Calculated properties

1. TaZn3 [P-6m2]: DFT-r2SCAN volume per atom 15.5 Å³ per atom
2. Ba4Bi2S [I4/mmm]: DFT-r2SCAN direction-averaged hole mass mh (harmonic mean) 0.548 m_0
3. LiIO3 (lithium iodate) [P6_3], ε_[0001] = +2%, uniaxial: HSE06@PBE computed energy gap 4.64 eV [experiment: unstrained LiIO3 (P63): band gap 4.37 eV (room-temperature experimental gap)]
4. SrCaAgMg [Cm]: DFT-PBEsol volume per atom 30.8 Å³ per atom
5. Mg6SnAl [P4/mmm]: DFT-PBEsol lowest Γ-point phonon frequency excluding acoustic modes (imaginary reported as negative) 86.10 cm^-1
6. Bi2RuAlO6 [R-3], +1% biaxial strain parallel to (0001): DFT-r2SCAN volume per atom 11.8 Å³ per atom
7. ordered GeSe0.25Te0.75 [Pm]: DFT-PBEsol volume per atom 25.2 Å³ per atom
8. ScAsRu2O6 [C2/m]: RPA@r2SCAN E_f -1.07 eV atom⁻¹